DFT results

According to DFT-PBEsol, Hf2Rh6C (Fm-3m) has a lattice parameter a of 7.921 Å, a ρ_calc of 13.18 g/cm3 and an average nearest-neighbour interatomic distance of 2.189 Å.
At the DFT (r2SCAN) level, BaAg2CuF8 (I-4, #82) (at 10 GPa) shows a lattice parameter a of 5.808 Å, a unit-cell parameter c of 8.814 Å, a ρ_calc of 6.352 g/cm3, an average nearest-neighbour interatomic distance of 2.006 Å, a shortest F–neighbor distance in the first coordination shell of 1.892 Å and a maximum first-shell F–neighbour separation r_max of 1.928 Å.
At the HSE06+D3 level, C2H12B2N2 (P2_1/c, #14) (at 6 GPa) shows a lattice parameter a of 4.192 Å, a length of lattice vector b of 6.262 Å, a unit-cell parameter c of 9.150 Å, a ρ_calc of 1.355 g/cm3, an average nearest-neighbour interatomic distance of 1.107 Å and a shortest H–neighbor distance in the first coordination shell of 1.018 Å. Experiment gives C2H12B2N2 (P21/c) a = 4.576, b = 6.811 Å (single crystal, 100 K, single-crystal diffraction, on the paper's own axes).
According to DFT (r2SCAN), Mo5Ge3 (I4/mcm, #140) (-0.75% strain applied along the [110] axis) has a lattice parameter a of 9.822 Å, a unit-cell parameter c of 4.968 Å, a ρ_calc of 9.668 g/cm3, an average nearest-neighbour interatomic distance of 2.552 Å, a shortest Ge–neighbor distance in the first coordination shell of 2.484 Å and a maximum first-shell Ge–neighbour separation r_max of 2.827 Å. In the lab, unstrained Mo5Ge3 (W5Si3 type, I4/mcm) shows a = 9.837, c = 4.973 Å.
According to DFT (r2SCAN), Ag2BiSbO4 (C2, #5) (remark: doubtful: two programs disagree under PBEsol) has a lattice parameter a of 7.931 Å, a length of lattice vector b of 7.624 Å, an angle between the a and c axes of the conventional cell of 125.9 degrees and a mean Ag-site bond distance (CN = 6) of 2.775 Å.
According to hybrid DFT (HSE06), Li2TlAsS4 (I-42m, #121) has a lattice parameter a of 6.613 Å, a unit-cell parameter c of 8.341 Å, a ρ_calc of 3.837 g/cm3, an average nearest-neighbour interatomic distance of 2.386 Å, a shortest Tl–neighbor distance in the first coordination shell of 3.158 Å and a maximum first-shell Tl–neighbour separation r_max of 3.421 Å.
At the r²SCAN+D3(BJ) level, Re3Se4Te2 (P3m1, #156) (at 3 GPa) shows a lattice parameter a of 3.389 Å, a unit-cell parameter c of 19.40 Å, a ρ_calc of 9.718 g/cm3, an average nearest-neighbour interatomic distance of 2.560 Å and a mean Re-site bond distance (CN = 6) of 2.561 Å.
According to DFT (r2SCAN), monoclinic Cr5Te8 (C2/m) has a lattice parameter a of 12.37 Å, a length of lattice vector b of 7.927 Å, a unit-cell parameter c of 9.175 Å, a ρ_calc of 6.330 g/cm3, an average nearest-neighbour interatomic distance of 2.718 Å and an angle between the a and c axes of the conventional cell of 131.7 degrees.
According to DFT (r2SCAN), MoP (P-6m2, #187) (-1% (11-20) biaxial strain) has a lattice parameter a of 3.217 Å, a unit-cell parameter c of 3.149 Å, a ρ_calc of 7.399 g/cm3, an average nearest-neighbour interatomic distance of 2.436 Å, a shortest P–neighbor distance in the first coordination shell of 2.436 Å and a maximum first-shell P–neighbour separation r_max of 2.444 Å. In the lab, unstrained MoP (P-6m2) shows a density of 7.2 g/cm³ (X-ray). In the lab, unstrained MoP (WC type, hexagonal, P-6m2) shows a = 3.23, c = 3.207 Å.
At the DFT (r2SCAN) level, Pb2TiBiSe6 (R-3, #148) shows a lattice parameter a of 7.324 Å, a unit-cell parameter c of 18.45 Å, a ρ_calc of 6.654 g/cm3, an average nearest-neighbour interatomic distance of 2.690 Å, a shortest Ti–neighbor distance in the first coordination shell of 2.563 Å and a maximum first-shell Ti–neighbour separation r_max of 2.563 Å.
At the DFT-PBEsol level, Pb3Sn2S3Te2 (R3m, #160) shows a lattice parameter a of 4.281 Å, a unit-cell parameter c of 52.29 Å, a ρ_calc of 7.266 g/cm3 and an average nearest-neighbour interatomic distance of 2.966 Å.
According to DFT (r2SCAN), CsBe4P3 (P4/mmm, #123) has a lattice parameter a of 3.681 Å, a unit-cell parameter c of 10.12 Å, a ρ_calc of 3.173 g/cm3 and an average nearest-neighbour interatomic distance of 2.364 Å.
At the DFT (r2SCAN) level, Ta2Nb2MoP5 (P-6m2, #187) (-0.75% strain applied along the [11-20] axis) shows a lattice parameter a of 3.306 Å, a unit-cell parameter c of 32.95 Å, a ρ_calc of 8.543 g/cm3, an average nearest-neighbour interatomic distance of 2.510 Å, a shortest Ta–neighbor distance in the first coordination shell of 2.523 Å and a maximum first-shell Ta–neighbour separation r_max of 2.534 Å.
At the hybrid DFT (HSE06) level, Be2BO3H (R-3c) (-1.5% biaxial strain in the (0001) plane) shows a lattice parameter a of 4.369 Å, a unit-cell parameter c of 23.76 Å, a ρ_calc of 1.974 g/cm3, an average nearest-neighbour interatomic distance of 1.401 Å, a shortest Be–neighbor distance in the first coordination shell of 1.457 Å and a maximum first-shell Be–neighbour separation r_max of 1.595 Å.
At the DFT (r2SCAN) level, Ag2SiSe3 (Cmc21) shows a lattice parameter a of 12.15 Å, a length of lattice vector b of 7.321 Å, a unit-cell parameter c of 6.663 Å, a ρ_calc of 5.386 g/cm3 and an average nearest-neighbour interatomic distance of 2.380 Å.
According to DFT (r2SCAN), CaIn5O8 (F-43m, #216) (at 10 GPa) has a lattice parameter a of 9.104 Å, a ρ_calc of 6.532 g/cm3, an average nearest-neighbour interatomic distance of 2.148 Å, a shortest O–neighbor distance in the first coordination shell of 2.133 Å, a maximum first-shell O–neighbour separation r_max of 2.196 Å and a volume strain εV of -6.079 %.
According to DFT (r2SCAN), Pb2HfTiO6 (Fm-3m, #225) has a lattice parameter a of 8.060 Å, a ρ_calc of 9.345 g/cm3 and an average nearest-neighbour interatomic distance of 2.149 Å.
According to DFT (r2SCAN), Li3LaAs2 (P-3m1, #164) has a lattice parameter a of 4.339 Å, a unit-cell parameter c of 7.057 Å, a ρ_calc of 4.466 g/cm3 and an average nearest-neighbour interatomic distance of 2.702 Å. Experimentally, it has a = 4.357 Å (single crystal, single-crystal X-ray diffraction).
According to DFT (r2SCAN), GaAl3AsSb3 (P3m1) has a lattice parameter a of 4.275 Å, a unit-cell parameter c of 14.09 Å, a ρ_calc of 4.400 g/cm3 and an average nearest-neighbour interatomic distance of 2.593 Å.
According to DFT-PBEsol, Ca2MgO3 (P-3m1, #164) has a lattice parameter a of 3.251 Å, a unit-cell parameter c of 7.971 Å, a ρ_calc of 3.470 g/cm3 and an average nearest-neighbour interatomic distance of 2.279 Å.
At the hybrid DFT (HSE06) level, CoPS (Pca2_1, #29) shows a lattice parameter a of 5.375 Å, a length of lattice vector b of 5.397 Å, a unit-cell parameter c of 5.366 Å, a ρ_calc of 5.206 g/cm3, an average nearest-neighbour interatomic distance of 2.163 Å and a shortest Co nearest-neighbor distance of 2.230 Å. As measured, CoPS (pyrite-type derivative) has a density of 5.08 g/cm³ (298 K, tetragonal, X-ray density).
At the r²SCAN+rVV10 level, Si9C7 (R3m) (at 1 GPa) shows a lattice parameter a of 2.816 Å, a unit-cell parameter c of 79.12 Å, a ρ_calc of 3.088 g/cm3, an average nearest-neighbour interatomic distance of 1.877 Å, a shortest Si–neighbor distance in the first coordination shell of 1.769 Å and a maximum first-shell Si–neighbour separation r_max of 3.009 Å.
At the hybrid DFT (HSE06) level, CsNa2P (Pmmn) shows a lattice parameter a of 4.981 Å, a length of lattice vector b of 6.954 Å, a unit-cell parameter c of 7.376 Å, a ρ_calc of 2.728 g/cm3 and an average nearest-neighbour interatomic distance of 3.129 Å.
According to r²SCAN+D3(BJ), Hf2ReS3Se3 (Cm, #8) (+1% (001) biaxial strain) has a lattice parameter a of 13.00 Å, a length of lattice vector b of 3.457 Å, a unit-cell parameter c of 10.22 Å, a ρ_calc of 7.316 g/cm3, an average nearest-neighbour interatomic distance of 2.515 Å and a shortest S–neighbor distance in the first coordination shell of 2.429 Å.
According to DFT (r2SCAN), HfTiCu (P4/nmm, #129) has a lattice parameter a of 3.066 Å, a unit-cell parameter c of 10.73 Å, a ρ_calc of 9.546 g/cm3 and an average nearest-neighbour interatomic distance of 2.724 Å.
At the hybrid DFT (HSE06) level, PbCdSTe (R3m, #160) (-3% (0001) biaxial strain) shows a lattice parameter a of 4.124 Å, a unit-cell parameter c of 42.76 Å, a ρ_calc of 7.582 g/cm3, an average nearest-neighbour interatomic distance of 2.908 Å, a shortest Cd–neighbor distance in the first coordination shell of 2.753 Å and a maximum first-shell Cd–neighbour separation r_max of 3.029 Å.
At the DFT (r2SCAN) level, SrAuAs (P-6m2) shows a lattice parameter a of 4.452 Å, a unit-cell parameter c of 4.370 Å, a ρ_calc of 7.958 g/cm3, an average nearest-neighbour interatomic distance of 2.838 Å, a shortest Au–neighbor distance in the first coordination shell of 2.570 Å and a maximum first-shell Au–neighbour separation r_max of 2.570 Å.
According to r²SCAN+rVV10, TiSn2PtSe8 (Cm, #8) has a lattice parameter a of 24.41 Å, a length of lattice vector b of 3.746 Å, a unit-cell parameter c of 6.558 Å, a ρ_calc of 6.393 g/cm3, an average nearest-neighbour interatomic distance of 2.578 Å and an angle between the a and c axes of the conventional cell of 105.6 degrees.
At the DFT (r2SCAN) level, B2 NiAl shows a lattice parameter a of 2.862 Å, a ρ_calc of 6.067 g/cm3 and an average nearest-neighbour interatomic distance of 2.479 Å. Measurements on NiAl (Pm-3m) find a = 2.881 Å (B2) and a density of 5.86 g/cm³.
At the DFT (r2SCAN) level, LuTiNO2 (Imma, #74) shows a lattice parameter a of 5.367 Å, a length of lattice vector b of 7.734 Å, a unit-cell parameter c of 5.409 Å, a ρ_calc of 7.953 g/cm3 and an average nearest-neighbour interatomic distance of 2.033 Å.
According to hybrid DFT (HSE06), C3Si (Pmma, #51) (+1.5% (001) biaxial strain) has a lattice parameter a of 2.831 Å, a length of lattice vector b of 2.842 Å, a unit-cell parameter c of 8.056 Å, a ρ_calc of 3.285 g/cm3, an average nearest-neighbour interatomic distance of 1.699 Å and a shortest C–neighbor distance in the first coordination shell of 1.652 Å.
At the DFT-PBEsol level, NiAs-type ScTe (P63/mmc) shows a lattice parameter a of 4.035 Å, a unit-cell parameter c of 6.934 Å, a ρ_calc of 5.860 g/cm3 and an average nearest-neighbour interatomic distance of 2.904 Å. Measurements on it find a = 4.12, c = 6.748 Å (NiAs type, 298 K) and a density of 5.65 g/cm³ (hexagonal, 298 K).